Simulation summary

| formula | space group | case | method | remark | result | lab value |
|---|---|---|---|---|---|---|
| LiLa2FeO6 | R-3, rhombohedral | - | HSE03 | not the ground state | computed largest energy gap near the Fermi level 2.409 eV; computed HOMO-LUMO gap 2.409 eV; maximum local spin moment 2.711 μ_B | - |
| Li2MnF5 | C2/c, monoclinic | - | DFT-PBEsol | doubtful | computed largest energy gap near the Fermi level 1.201 eV | - |
| rhombohedral Sb2Te3 | R-3m | Co substituting for Sb, 1 in 14 | r2SCAN+rVV10 | - | computed largest energy gap near the Fermi level 0.218 eV; computed HOMO-LUMO gap 0.218 eV | undoped Sb2Te3 (tetradymite, R-3m): band gap 0.3 eV (298 K) |
| Ba2V3O9 | P21, monoclinic | - | r2SCANh | doubtful | computed largest energy gap near the Fermi level 2.136 eV | - |
| W4Sn2TeS7Se4 | P1 | close pair | SOGGA11 | doubtful: the cells may differ in a second way, such as a distortion that only some of them made, so their differences needn't come from the stated change | computed largest energy gap near the Fermi level 0.469 eV; computed HOMO-LUMO gap 0.469 eV | - |
| SrLu2O4 | Cmcm, orthorhombic | - | hybrid DFT (HSE06) | - | computed largest energy gap near the Fermi level 4.700 eV; computed HOMO-LUMO gap 4.700 eV | - |
| chalcopyrite CdSnAs2 | - | - | hybrid DFT (HSE06) | - | computed largest energy gap near the Fermi level 0.210 eV; computed HOMO-LUMO gap 0.210 eV | band gap 0.26 eV (chalcopyrite) |
| YAlCO | P63mc, hexagonal | As_C center, site fraction 1/8 | DFT (r2SCAN) | - | computed largest energy gap near the Fermi level 1.226 eV; computed HOMO-LUMO gap 0.000 eV | - |
| wurtz-stannite Cu2HgSiS4 | - | - | LC-ωPBE | - | computed largest energy gap near the Fermi level 6.739 eV; computed HOMO-LUMO gap 6.739 eV | - |
| HfZr3O8 | Cm | - | HISS | - | computed largest energy gap near the Fermi level 6.519 eV; computed HOMO-LUMO gap 6.519 eV | - |
| LaScFe2O6 | R3, rhombohedral | V_La^0 center, supercell size: 40 atoms | r2SCAN0 | - | computed largest energy gap near the Fermi level 1.835 eV; computed HOMO-LUMO gap 0.000 eV; total spin magnetic moment of the cell 37 μ_B; maximum local spin moment 4.288 μ_B | - |
| LiNbO3-type MgTiO3 | R3c, rhombohedral | Mn_Ti center, doped with 12.5% manganese | hybrid DFT (HSE06) | - | computed largest energy gap near the Fermi level 3.821 eV; computed HOMO-LUMO gap 3.821 eV; total spin magnetic moment of the cell 3 μ_B; maximum local spin moment 2.721 μ_B | undoped MgTiO3 (geikielite, R-3): band gap 3.7 eV |
| In2Al6As7Sb | P3m1, trigonal | - | hybrid DFT (HSE06) | - | computed largest energy gap near the Fermi level 0.284 eV; computed HOMO-LUMO gap 0.284 eV | - |
| BaMgB2O5 | C2 | La substituting for Ba, 1 in 6 | PBEsol+D3(BJ) | - | computed largest energy gap near the Fermi level 4.252 eV; computed HOMO-LUMO gap 0.000 eV | - |
| Hg2SnSiP4 | I-4, tetragonal | As_P center, site fraction 1/16 | DFT-PBEsol | - | computed largest energy gap near the Fermi level 0.370 eV; computed HOMO-LUMO gap 0.370 eV | - |
| CsGaSe2 | C2, monoclinic | V_Ga^0 center (site 2 of 2), supercell size: 32 atoms | hybrid DFT (HSE06) | - | computed largest energy gap near the Fermi level 1.861 eV; computed HOMO-LUMO gap 0.053 eV; total spin magnetic moment of the cell 1 μ_B; maximum local spin moment 0.194 μ_B | - |
| LiBH4 phase III | - | - | PBE0-1/3 | - | computed largest energy gap near the Fermi level 8.231 eV; computed HOMO-LUMO gap 8.231 eV | - |
| orthorhombic Ca3Mn2O7 | Cmc21, orthorhombic | Re_Mn center, site fraction 1/8 | hybrid DFT (HSE06) | not the ground state | computed largest energy gap near the Fermi level 0.455 eV; computed HOMO-LUMO gap 0.000 eV; total spin magnetic moment of the cell 24 μ_B; maximum local spin moment 3.334 μ_B | undoped Ca3Mn2O7 (Cmc21): band gap 1.29 eV (polycrystal, 295 K, diffuse reflectance) |
| AgGaSnS4 | I-4 | Bi substituting for Sn, 1 in 5 | hybrid DFT (HSE06) | - | computed largest energy gap near the Fermi level 1.199 eV; computed HOMO-LUMO gap 0.792 eV; total spin magnetic moment of the cell 1 μ_B; maximum local spin moment 0.149 μ_B | - |
| CdZn2Se2Te | P3m1, trigonal | - | hybrid DFT (HSE06) | - | computed largest energy gap near the Fermi level 1.504 eV; computed HOMO-LUMO gap 1.504 eV | - |
| SrTlSCl | R3m, rhombohedral | V_Sr^0 center, supercell size: 28 atoms | DFT (LDA) | - | computed largest energy gap near the Fermi level 1.641 eV; computed HOMO-LUMO gap 0.701 eV | - |
| Ga3AlNAs3 | Pmm2, orthorhombic | O_i^0 center, supercell size: 32 atoms | HISS | - | computed largest energy gap near the Fermi level 1.307 eV; computed HOMO-LUMO gap 1.307 eV | - |
| orthorhombic Ga2Se3 | - | - | DFT (r2SCAN) | - | computed largest energy gap near the Fermi level 1.067 eV; computed HOMO-LUMO gap 1.067 eV | Ga2Se3 (β, Cc): band gap 2.04 eV (77 K, indirect, electroabsorption) |
| Tl3NbO4 | Imm2 | Hg substituting for Tl (3-fold site), 1 in 12 | r2SCAN+rVV10 | - | computed largest energy gap near the Fermi level 1.631 eV; computed HOMO-LUMO gap 0.413 eV | - |